Calculated properties

rhombohedral Bi6O8S (space group R-3) was studied in DFT (PBEsol), where its formation energy per atom equals -1.11 eV atom⁻¹.

Within AK13, monoclinic ordered GaSe0.5S0.5 (space group P2/m) is found to have a me* of 0.49 m₀.

Within r2SCAN+rVV10, Ta3MoSe8 (space group Imm2) is found to have a density of states N(E) averaged over approximately EF ± 0.4 eV of 0.557 states/eV per atom.

Within r2SCAN+rVV10, KCaSbBr2Cl4 (space group C2) is found to have a me* of 0.96 m₀.

Within rVV10, monoclinic tin monoselenide (space group P2_1/m) (-2% uniaxial strain along [100]) is found to have a lattice constant a of 4.308 angstrom, a b of 4.358 angstrom, a c of 6.306 angstrom, a crystallographic density Dx of 5.824 g/cc, a nearest-neighbor distance averaged over all atoms of 2.779 angstrom and a smallest first-neighbour distance of tin of 2.779 angstrom. When unstrained SnSe (Pnma) is measured, the density is 6.18 g/cm³ (theoretical (fully dense) density).

Within AM05, Pt2RhAl3 (space group P4/mmm) is found to have a formation energy per atom of -0.97 eV atom⁻¹.

monoclinic Th2NAsO (space group P2/m) was studied in HISS (remark: doubtful: it includes the strain energy of another functional's geometry), where its ΔE vs. P3m1 order equals 0.208 meV atom⁻¹.

Within SOGGA, monoclinic Cu2InGa4 (space group C2/m) (+3% biaxial strain in the (100) plane) is found to have a density of states N(E) averaged over approximately EF ± 0.2 eV of 0.358 states/eV per atom and a mean biaxial stress (tension positive) of 2.341 GPa.

SnSeO (space group P31) (-1% biaxial strain in the (0001) plane) was studied in DFT-LDA, where its harmonic average of the effective mass of holes over crystal directions equals 1.268 m₀.

orthorhombic Li2CdGeSe2Te2 (space group Fmm2) was studied in DFT (PBEsol) (remark: doubtful), where its harmonic average of the effective mass of holes over crystal directions equals 0.699 m₀.

orthorhombic BeCu2SnSe4 (space group Fmm2) was studied in r2SCAN meta-GGA, where its density of states N(E) averaged over approximately EF ± 0.4 eV equals 0.140 states/eV per atom and its ΔE vs. I-4 order equals 12.66 meV atom⁻¹.

tetragonal BaSrCa2Sb2O (space group I4mm) was studied in r2SCAN meta-GGA, where its average volume per atom equals 29.4 A^3/atom.

HfSe2 (space group Pnma) was studied in B3LYP, where its theoretical direct band gap equals 1.332 eV. Measurements on HfSe2 (1T, P-3m1) find a smallest direct gap of 2.02 eV (reflectivity).

CrFBr2 (space group Immm) was studied in evGW@r2SCAN, where its theoretical band-gap energy equals 4.38 eV.

Within DFT-LDA, monoclinic Ni2AgS4 (space group P2/m) (at 3 GPa) is found to have a theoretical band-gap energy of 0.00 eV.

monoclinic In3Al2Sb3As2 (space group Cm) (+2% biaxial strain in the (001) plane) was studied in HSE06 hybrid DFT, where its maximum distance from In to its first-shell neighbors equals 2.852 angstrom and its relative change in the (001) interplanar spacing equals -1.612 %.